## monoclinic ordered W0.5Mo0.5Si [P21/m]
r2SCAN results
volume per atom: 14.0 A^3/atom

## rhombohedral B4PAsSb2 [R3m]
rSCAN results
volume per atom: 15.4 A^3/atom

## HfZr2O [Cmmm]
PBEsol results
volume per atom: 17.0 A^3/atom

## rhombohedral Pb4CdSTe4 [R-3m], ε_biax = -0.8% in the (0001) plane
PBEsol results
volume per atom: 30.2 A^3/atom

## La4PSbBi2 [P2/m]
PBEsol results
volume per atom: 32.5 A^3/atom

## tetragonal ordered Zr0.5Ti0.5GeO4 [I-4]
LDA results
volume per atom: 9.7 A^3/atom

## ZrNb2Al [P4/mmm]
r²SCAN+SOC results
volume per atom: 18.7 A^3/atom

## orthorhombic Ti2Pd [Fmmm]
EAM (force field) results
volume per atom: 17.2 A^3/atom
observed: Ti2Pd (I4/mmm): volume 16.00 Å³/atom (diffraction)

## rhombohedral Rb2PbSe2O8 [R-3m]
MACE-MPA-0 (machine-learned potential) results
volume per atom: 17.6 A^3/atom

## tetragonal MoRuCu [I4mm]
r2SCAN results
volume per atom: 13.7 A^3/atom

## monoclinic CsRbThGeS4 [P2/m]
mBEEF results
volume per atom: 29.7 A^3/atom

## RuPt2 [P-3m1]
PET-OMAD-S (machine-learned potential) results
volume per atom: 14.4 A^3/atom

## Ba4SiGe3O12 [P1]
rigid-ion Morse (force field) results
volume per atom: 17.3 A^3/atom

## Ga5In2As4Sb3 [R3m]
r2SCAN results
volume per atom: 27.0 A^3/atom

## tetragonal CaIn2Se4 [I422]
WC results
volume per atom: 26.7 A^3/atom

## trigonal VWS3Se [P3m1]
r²SCAN+D3(BJ) results
volume per atom: 18.3 A^3/atom

## monoclinic CaCd2GaAl [C2]
PET-OMat-S (machine-learned potential) results
volume per atom: 23.1 A^3/atom

## rhombohedral ordered AuGaSe1.5Te0.5 [R3m]
r²SCAN+D3(BJ) results
volume per atom: 26.7 A^3/atom

## tetragonal Ag3Co [I4/mmm]
LDA results
remark: not the ground state
volume per atom: 14.6 A^3/atom

## Zn3SeTe2 [P63mc]
PET-MAD-S 1.6 (machine-learned potential) results
volume per atom: 26.6 A^3/atom

## rhombohedral PbSnTe2 [R3m], uniaxially strained by +2.4% along [1-100]
PBEsol results
volume per atom: 33.2 A^3/atom

## rhombohedral B4PAs2Sb [R3m]
LDA results
volume per atom: 13.9 A^3/atom

## monoclinic ordered Sc0.5Ga0.25Al0.25N [C2/m]
r2SCAN results
volume per atom: 10.1 A^3/atom

## Ag6S2Se [I4/mmm]
HISS results
volume per atom: 20.7 A^3/atom